GaSnO₂ (R3̄m) was studied in DFT (r2SCAN), where its ε1 at 633 nm equals -7.5 and its imaginary dielectric function ε2(633 nm) equals 1.2.

Within DFT (r2SCAN), Ca2MgPt7P3 (I-4m2) is found to have a Ca 3d PDOS at EF (states/eV/Ca atom) of 0.14, a Pt 5d PDOS at EF (states/eV/Pt atom) of 0.24 and a P 3p PDOS at EF (states/eV/P atom) of 0.30.

CuPS₃ (C2/m) was studied in DFT (r2SCAN), where its calculated lowest direct bandgap equals 1.13 eV. In the lab, CuPS3 (P42/mnm) shows a band gap of 2.2 eV (298 K, UV-vis diffuse reflectance).

Ag₂ZnGeTe₄ (I4̄2m) was studied in r2SCAN+rVV10, where its solar absorptance of an opaque sample equals 69 %, its visible light transmittance of a 10 nm film equals 58 %, its hyperbolic bandwidth equals 0.00 eV and its mean ε2 over 800–2500 nm (interband only, no Drude term) equals 5.6.

Rb₂PbNpO₆ (Fm3̄m) was studied in DFT (r2SCAN), where its Np-projected spin moment magnitude from a calculation with spin-orbit coupling equals 0.96 Bohr magnetons.

Within DFT (r2SCAN), Ba₂Yb(BO₃)₂Cl (P2₁/m) is found to have a spin splitting between the valence band edges of 0.23 eV and an absolute difference between majority- and minority-spin CBM energies of 3.67 eV.

Within DFT (r2SCAN), CaAg₂Ge (P4/nmm) is found to have a shortest Ag–Ge bond length of 2.62 Å and a shortest Ca–Ge bond length of 3.07 Å.

La₃Mg₂Ga₄ (C2/m) was studied in DFT (r2SCAN), where its ρλ along the worst axis equals 51.6 ×10⁻¹⁶ Ω m².

NdCdGa (P6̄2m) was studied in DFT (r2SCAN), where its K0 equals 68 GPa.

Hf₃Zr₃MnBi₂ (P6̄2m) was studied in DFT (r2SCAN), where its calculated Eg^SOC equals 0.00 eV.

Within DFT (r2SCAN), Mn2RhZn (F-43m) is found to have a volume-specific absorption cross-section σ_abs/V of a small sphere in H₂O (400–700 nm) of 12 μm²/μm³ and a volume-specific absorption cross-section σ_abs/V of a small sphere in H₂O (700–1350 nm) of 4.9 μm²/μm³.

Rb₂TlUCl₈ (P2/m) was studied in r2SCAN+U, where its Js equals 0.025 T.